r²SCAN+rVV10 gives Cu$_{5}$Sn$_{2}$Te$_{7}$ [C2, no. 5] a ρ of 6.23 g/cm³, an energy above the convex hull of competing phases of -21 meV per atom, a cohesive energy of 3.38 eV/atom and a DOS at the Fermi level of 0.28 per eV per atom.
r2SCAN gives BaMg$_{3}$GeN$_{4}$ (100) [Cm, no. 8] (remark: may be polar) a surface energy σ of 1.1 J m⁻².
r2SCAN predicts that ZrMo$_{7}$ [P4/mmm, no. 123] has a modulus of elasticity in shear of 102 GPa and a Young's modulus of 269 GPa.
Meep, on r²SCAN+rVV10 gives SbTeSe$_{3}$ [P2$_{1}$/m, no. 11] a WGP extinction ratio at 248 nm of 21.6 dB and a wire-grid transmittance T at λ = 248 nm of 45 %.
r²SCAN, with independent particles predicts that Mg$_{4}$ZrPd$_{15}$ [P4/mmm, no. 123] has an Im(ñ) of the film at 248 nm of 2.22 and a Re(ñ) of the film at 248 nm of 1.30.
a photodiode's simulation (drift-diffusion, with HSE06's gap and AMSET on r²SCAN's bands) gives sulvanite-type Cu3VTe4 [P-43m] a PD bandwidth of 20.69 GHz, a η × f$_{3dB}$ of 20.69 GHz, a saturation photocurrent density of 1263.6 A/cm² and a photodiode quantum efficiency (QE) at 630 nm of 100 %.
r2SCAN gives La$_{2}$SbO [P4/nmm, no. 129] a net spin moment of 0.0 μB/atom.
r2SCAN gives Zn$_{2}$GeSe$_{4}$ [I$\bar{4}$2m, no. 121] a κ$_{L}$ along a at 300 K (BTE, r2SCAN) of 5.64 W/(m K), a phonon thermal conductivity along b at 300 K from r²SCAN Boltzmann transport calculations of 5.64 W/(m K), a r2SCAN BTE lattice thermal conductivity along c at 300 K of 9.22 W/(m K), a phonon mean free path at 50% cumulative lattice thermal conductivity at 300 K (BTE, r2SCAN) of 86.5 nm, a mean κ$_{lat}$ at 300 K with no phonon–isotope scattering (r2SCAN phonon BTE) of 7.04 W/(m K) and a r2SCAN BTE 4ph share of heat-carrying phonon scattering at T = 300 K of 9.4 %.
HSE06 with independent particles, at long wavelengths predicts that Ag$_{2}$InGaS$_{4}$ [I$\bar{4}$, no. 82] has a long-wavelength birefringence in the independent-particle approximation with HSE06 bands of 0.029 and a n(0) (HSE06, IPA) of 2.35.
r2SCAN predicts that Ti$_{4}$Al$_{2}$ON (01$\bar{1}$1) [P$\bar{3}$m1, no. 164] has a surface energy σ of 1.9 J m⁻².
Meep, on r²SCAN gives B2 CoAl [Pm$\bar{3}$m, no. 221] (gap: HSE06, wavelength: 193, period: 100, width: 30, height: 150) a WGP extinction ratio at 193 nm of 29.3 dB and a wire-grid transmittance T at λ = 193 nm of 28 %.
anisotropic Eliashberg theory in PBEsol gives krutaite (CuSe$_{2}$) an anisotropic Eliashberg T$_{c}$ of 3.1 K. As measured, CuSe2 (Pa-3) has a superconducting temperature of 2.4 K (by resistivity and specific heat, on a single crystal).
HSE06 predicts that Bi2O2Se [I4/mmm] has a computed band gap of 1.1 eV.
r²SCAN+rVV10 gives B2 ScAl [Pm$\bar{3}$m, no. 221] a cell volume per atom of 19 Å³/atom.
r2SCAN predicts that Fe$_{7}$Ni$_{2}$ (01$\bar{1}$3) [P$\bar{3}$m1, no. 164] has a surface energy σ of 2.4 J m⁻².
r²SCAN+rVV10 predicts that Na2Tl3Cd2Te5 [C2/m] has a net spin moment of 0.0 μB/atom.
r2SCAN gives Zr6CN2 [P-31m] a modulus of elasticity in shear of 78 GPa and a Young's modulus of 198 GPa.
HSE06 predicts that MgP$_{4}$ [P2$_{1}$/c, no. 14] has a BTE-calculated κ$_{latt}$ in the direction of easiest heat flow at 300 K (DFT-HSE06) of 9.28 W/(m K).
G0W0 from r²SCAN gives AlAsO$_{3}$ [Pnma, no. 62] (start: r²SCAN, carriers: holes) a G₀W₀ quasiparticle hole mass in the direction of smallest mass of 1.53 m0, a G₀W₀ quasiparticle hole mass in the direction of largest mass of 4.78 m0, an assured hole DOS mass m$_{dh}$ from single-shot GW of 5.25 m0, a G0W0 Fermi surface complexity factor for holes of 3.2 and an assured hole complexity factor (G0W0) of 3.2.
perturbation theory (r²SCAN) predicts that FeB$_{2}$ [Pnma, no. 62] has a high-frequency dielectric constant used as input to AMSET of 30.4.
r2SCAN predicts that V$_{3}$SiC [Cmcm, no. 63] has an electrical resistivity of a square nanowire 8 nm wide at 300 K (r2SCAN, with any SOC correction) of 33.7 μΩ cm, a Drude relaxation time at 300 K (r2SCAN, with any spin-orbit correction) of 10.2 fs, a r2SCAN Ziman electron-phonon resistivity at 77 K, SOC-corrected where applicable of 4.05 μΩ cm, an ω$_{p}$ (r2SCAN + SOC correction, if any) of 3.12 eV, a (1/ρ)(dρ/dT) of the phonon-limited resistivity at 300 K in r2SCAN with any SOC correction of 0.422 % per K and a maximum-to-minimum directional resistivity ratio of 2.90.
r2SCAN predicts that brownmillerite-type Ca$_{2}$Al$_{2}$O$_{5}$ has a r2SCAN-BTE phonon thermal conductivity at 300 K, maximised over all directions of 6.24 W/(m K).
phonons alone in r²SCAN, at 300 K gives La$_{2}$PSe [R$\bar{3}$m, no. 166] an electron mean free path at 300 K of 9.9 nm and a resistivity due to electron-phonon scattering at 300 K of 21.18 μΩ cm.
r2SCAN predicts that SrCa$_{3}$O$_{4}$ [R$\bar{3}$m, no. 166] has a total (electronic + ionic) dielectric constant of 15.
r2SCAN predicts that LiRu$_{2}$Si (100) [Fm$\bar{3}$m, no. 225] has a surface energy σ of 2.0 J m⁻².
Boltzmann equation in r²SCAN predicts that La$_{2}$SnSe [R$\bar{3}$m, no. 166] (temperature: 300) (remark: without scattering by electrons; metallic, and in good metals electrons carry most of the heat; the lattice part leaves out scattering by electrons, so may be too high) has a directionally averaged lattice contribution to the thermal conductivity at 300 K (DFT, r2SCAN) of 7.47 W/(m K), a minimum principal component of κ$_{ph}$(300 K) from the BTE at the r²SCAN level of 7.27 W/(m K) and a max/min LTC anisotropy at 300 K (DFT-r2SCAN + BTE) of 1.04.
r2SCAN predicts that Ti$_{5}$Ga$_{2}$C$_{3}$ [R$\bar{3}$m, no. 166] has a modulus of elasticity in shear of 129 GPa and a Young's modulus of 306 GPa.
r2SCAN predicts that Mn$_{2}$Pd$_{5}$Zn [Pbam, no. 55] has an intermediate principal plasma energy normalized to the largest of 0.96, a solar absorptance of a flat surface of 40 %, a light transmittance τ$_{v}$ of a layer of thickness 200 nm under daylight illumination of 0.00 %, a −ε$_{1}$/ε$_{2}$ at 555 nm of 0.10, a reflectivity at 555 nm of 59 % and a reflectance contrast between polarisations at 555 nm of 3 points.
an optimally tuned hybrid (PBE-based) predicts that BaSnS$_{2}$ [P2$_{1}$/c, no. 14] has an optimally tuned α$_{SR}$ of 31.4 % and a spatial spread of the Wannier orbital on which the hybrid functional is tuned of 2.56 Å².
r²SCAN+D4 gives AlSe [R3m, no. 160] a computed direct gap E$_{g}$^dir of 2.71 eV.
r2SCAN predicts that Ru$_{3}$Si$_{7}$ [Im$\bar{3}$m, no. 229] has a ρ of 5.66 g/cm³, an energy above the convex hull of competing phases of 183 meV per atom, a cohesive energy of 5.48 eV/atom and a DOS at the Fermi level of 0.34 per eV per atom.
HSE06 predicts that Rb2SnO2 [P212121] has a computed direct gap E$_{g}$^dir of 3.08 eV and a computed electronic band gap E$_{g}$ with SOC included of 3.07 eV.